{"formula": "HfCoNiSi3", "sg": "#160", "case": "+0.5% equibiaxial strain in (0001)", "xc": "PBEsol", "cell volume per atom [A^3/atom]": 14}
{"formula": "eta-Ti3N2", "case": "at 20 GPa", "xc": "LDA", "cell volume per atom [A^3/atom]": 10}
{"formula": "Zn4S3Se", "sg": "#115", "case": "at 8 GPa", "xc": "HSE06", "cell volume per atom [A^3/atom]": 19}
{"formula": "BaSr2MgO", "sg": "#123", "xc": "PBEsol", "cell volume per atom [A^3/atom]": 30}
{"formula": "Mg3CdTeS3", "sg": "R3m", "case": "-0.5% uniaxial strain along [11-20]", "xc": "PBEsol", "cell volume per atom [A^3/atom]": 25}
{"formula": "Lu2In", "sg": "#194", "xc": "SG4", "cell volume per atom [A^3/atom]": 25}
{"formula": "Y2ZrScP2", "sg": "Immm", "case": "-0.8% biaxial strain in the (001) plane", "xc": "PET-OMAD-S (machine-learned potential)", "cell volume per atom [A^3/atom]": 20}
{"formula": "Ga4NP2Bi", "sg": "#25", "xc": "HSE06", "cell volume per atom [A^3/atom]": 20}
{"formula": "BaSrPt2Ga2Sn4", "sg": "#38", "xc": "r2SCAN+rVV10", "cell volume per atom [A^3/atom]": 24}
{"formula": "YLu3Zr2P6", "sg": "#38", "case": "-1.5% equibiaxial strain in (010)", "xc": "PBEsol", "cell volume per atom [A^3/atom]": 19}
{"formula": "Cs3Ag3P2", "sg": "#166", "xc": "r2SCAN+D3(BJ)-ATM+SOC", "cell volume per atom [A^3/atom]": 31}
{"formula": "Ba2PbSrO4", "sg": "#123", "xc": "r²SCAN", "cell volume per atom [A^3/atom]": 19}
{"formula": "wurtzite CdO", "sg": "#186", "case": "+4.5% equibiaxial strain in (10-10)", "xc": "HSE06", "cell volume per atom [A^3/atom]": 17, "expt.": "unstrained CdO (Fm-3m): volume = 12.94 Å³/atom (diffraction)"}
{"formula": "Pb3Sn3S2Se4", "sg": "P-3m1", "case": "+2.25% uniaxial strain along [1-100]", "xc": "rev-vdW-DF2", "cell volume per atom [A^3/atom]": 29}
{"formula": "GdFe2", "sg": "#216", "xc": "PBEsol", "cell volume per atom [A^3/atom]": 15}
{"formula": "NbPdPt", "sg": "I4mm", "xc": "PET-OMat-S (machine-learned potential)", "cell volume per atom [A^3/atom]": 16}
{"formula": "Y3PdHg2", "sg": "#164", "xc": "r²SCAN", "cell volume per atom [A^3/atom]": 24}
{"formula": "Ta2Si", "sg": "#140", "case": "under uniaxial strain of +1.2% in the [100] direction", "xc": "rSCAN", "cell volume per atom [A^3/atom]": 16}
{"formula": "Ti2PdB2", "sg": "#65", "xc": "PBEsol", "cell volume per atom [A^3/atom]": 11}
{"formula": "Zn2SeTe", "sg": "#122", "xc": "r2SCAN+D3(BJ)+SOC", "cell volume per atom [A^3/atom]": 25}
{"formula": "Cu3Au-type MnNi3", "xc": "HSE06", "cell volume per atom [A^3/atom]": 12, "expt.": "volume = 11.60 Å³/atom (diffraction)"}
{"formula": "Cu2Hg2Ga2TeS5", "sg": "#1", "xc": "r2SCAN+D3(BJ)+SOC", "cell volume per atom [A^3/atom]": 22}
{"formula": "Ga2Al5As2Sb5", "sg": "#160", "case": "under uniaxial strain of +2.4% in the [0001] direction", "xc": "HSE06", "cell volume per atom [A^3/atom]": 28}
{"formula": "Mg2Cd2Se3S", "sg": "#1", "xc": "PBEsol", "cell volume per atom [A^3/atom]": 25}